Q: What does r2SCAN meta-GGA give for monoclinic CaMg3H4N4 (P2)?
A: The lowest zone-center optical phonon frequency (negative if imaginary) is 176.7 cm⁻¹.

Q: What does DFT (PBEsol) give for monoclinic Ti2Ni3 (C2/m)?
A: The DOS near E_F (about ±0.2 eV) is 0.947 states/eV per atom, the G_VRH is 56.17 GPa, the polycrystalline Young's modulus (Hill) is 152.8 GPa, the polarization-averaged intraband plasma energy is 2.864 eV, the direction-averaged ρλ is 14.22 10⁻¹⁶ Ω m² and the Poisson's ratio (Hill) is 0.360.

Task: estimate the r2SCAN meta-GGA result for monoclinic Sr2AuBiO6 (C2/m) (biaxially strained by -0.8% in the (010) plane).
Answer: computed band gap 1.9 eV

Task: estimate the DFT-LDA result for CaAl2S4 (P-42m).
Answer: elastic stiffness constant C11 57.91 GPa, elastic stiffness constant C12 54.90 GPa, elastic stiffness constant C13 28.55 GPa, elastic stiffness constant C33 71.44 GPa and elastic stiffness constant C44 -7.87 GPa

Task: estimate the PBEsol+SOC result for tetragonal Nb3Mo2Co (P4/mmm).
Answer: DOS near E_F (about ±0.2 eV) 0.962 states/eV per atom

Q: What does optB88-vdW give for orthorhombic TiRu3O8 (Immm)?
A: The computed band gap is 0.0 eV.

Task: estimate the DFT (PBEsol) result for tetragonal Na2RuO2Cl4 (I4/mmm).
Answer: computed band gap 1.5 eV

Task: estimate the r2SCAN meta-GGA result for monoclinic Pb2HgSn3Se6 (C2/m) (uniaxial [010] strain of -1%).
Answer: lattice constant a 18.55 Å, lattice parameter b 4.290 Å, unit-cell parameter c 8.781 Å, mass density 7.129 g/cm^3, average nearest-neighbor distance 2.809 Å and minimum first-shell coordination distance d_min of Sn 2.716 Å

Q: What does PET-MAD-S 1.6+D3(BJ) (machine-learned potential) give for trigonal Al3GaS4F4 (P3m1)?
A: The bulk elastic modulus is 38 GPa.

Task: estimate the r2SCAN meta-GGA result for monoclinic Rb2PbCd2Te4 (C2/m).
Answer: enthalpy of formation -0.8 eV/atom

Task: estimate the r2SCAN+SOC result for tetragonal LaTi2GaC (P4/mmm).
Answer: largest local spin magnetic moment μ_spin 0.638 μ_B and largest single-atom μ_orb (magnitude) 0.015 μ_B

Task: estimate the DFT (PBEsol) result for SrAl2C2 (P-3m1).
Answer: static refractive index n(0) averaged over directions 3.206

Task: estimate the HSE06 hybrid DFT result for cubic BaSnO3 (Pm-3m).
Answer: mass density 7.211 g/cm^3, average nearest-neighbor distance 2.231 Å, lattice constant a 4.121 Å and average distance between Sn and its 6 nearest neighbours 2.061 Å
In experiments on it, the density is 7.24 g/cm³ (cubic, 298 K) and a = 4.101 Å (cubic perovskite, powder, X-ray diffraction).

Task: estimate the HSE06 hybrid DFT result for B2 AuMg.
Answer: enthalpy of formation -0.6 eV/atom

Task: estimate the DFT (PBEsol) result for monoclinic RbK2TlBr4 (P2/m) (remark: without LO-TO splitting).
Answer: highest-frequency Γ mode without LO–TO splitting 128 cm⁻¹

Task: estimate the HSE06 hybrid DFT result for Mg3Sc3Zn2Al (P-62m) (on the lattice of Mg3Y3Zn2Al).
Answer: DOS near E_F (about ±0.2 eV) 0.425 states/eV per atom

Task: estimate the r2SCAN meta-GGA result for rhombohedral LaIrCo2 (R-3m) (with the lattice vectors of LaFeCo2) (remark: without LO-TO splitting).
Answer: highest-frequency Γ mode without LO–TO splitting 290 cm⁻¹

Task: estimate the HSE12 result for tetragonal B4PAsSb2 (I-42m) (biaxially strained by -1.5% in the (001) plane).
Answer: computed E_g (direct) 1.637 eV

Q: What does PET-OMat-S (machine-learned potential) give for tetragonal MgHfCu2 (P4/mmm)?
A: The lowest zone-center optical phonon frequency (negative if imaginary) is 127.1 cm⁻¹.

Q: What does r2SCAN meta-GGA give for orthorhombic MgMn3STe3 (Amm2) (remark: not the ground state)?
A: The atomic volume is 30 Å³/atom.

Task: estimate the DFT (PBEsol) result for CsAgCdSe2 (Cmme).
Answer: effective mass of electrons 0.24 m₀

Task: estimate the PET-MAD-S 1.6+D3(BJ) (machine-learned potential) result for YIn2Ga2N5 (Imm2).
Answer: atomic volume 14 Å³/atom

Q: What does PBEsol on HSE06 bands + spin-orbit coupling give for tetragonal ScInN2 (P4/nmm) (biaxially strained by -0.75% in the (001) plane) (remark: doubtful)?
A: The μ_n (directional avg., T = 300 K) is 250.6 cm²/Vs, the directionally averaged electron mobility in the plane of the applied strain at T = 300 K is 375.9 cm²/Vs, the hole mobility μ_h at 300 K (averaged over directions) is 112.3 cm²/Vs and the in-plane averaged hole mobility μ_h (strained plane, T = 300 K) is 168.2 cm²/Vs.

Q: What does HISS give for orthorhombic Ag3PS4 (Pmn21) (biaxially strained by +1.5% in the (001) plane)?
A: The atomic volume is 22 Å³/atom.
Experiment gives unstrained Ag3PS4 (Pmn21) a volume of 21.32 Å³/atom (diffraction).

Q: What does TM give for TaPt2SSe5 (P3m1) (remark: doubtful: it includes the strain energy of another functional's geometry)?
A: The enthalpy of formation is -0.5 eV/atom.

Task: estimate the r2SCAN+D3(BJ) result for gray As (R-3m) (remark: without LO-TO splitting).
Answer: highest-frequency Γ mode without LO–TO splitting 260 cm⁻¹
In experiments on As (R-3m), the highest zone-centre phonon is 256 cm⁻¹ (at room temperature, by Raman spectroscopy, on a single crystal).

Q: What does DFT (PBEsol) give for monoclinic Ge3HfO8 (C2/m)?
A: The G_VRH is 120.2 GPa, the polycrystalline Young's modulus (Hill) is 306.7 GPa, the Poisson's ratio (Hill) is 0.276, the longitudinal sound speed in the polycrystalline material is 7.367 km/s and the isotropic aggregate V_S is 4.100 km/s.

Q: What does HSE06 hybrid DFT give for rhombohedral Co2Ge2STe3 (R3m) (with the lattice vectors of Sn2Ge2STe3)?
A: The largest local spin magnetic moment μ_spin is 1.927 μ_B.

Task: estimate the r2SCAN meta-GGA result for monoclinic MgGa2S2Te2 (C2).
Answer: low-frequency dielectric constant 9

Q: What does r2SCAN meta-GGA give for CuHg2AlS4 (I-4)?
A: The G_VRH is 23.92 GPa, the polycrystalline Young's modulus (Hill) is 64.51 GPa, the elastic stiffness constant C11 is 92.54 GPa, the elastic stiffness constant C12 is 62.76 GPa and the elastic stiffness constant C13 is 61.02 GPa.

Q: What does DFT-LDA give for rhombohedral KClF6 (R-3) (uniaxial [11-20] strain of +1.5%)?
A: The computed E_g (direct) is 3.374 eV.

Q: What does AFQMC give for Sr2SeTe (R-3m)?
A: The atomization energy per atom is 4.253 eV/atom.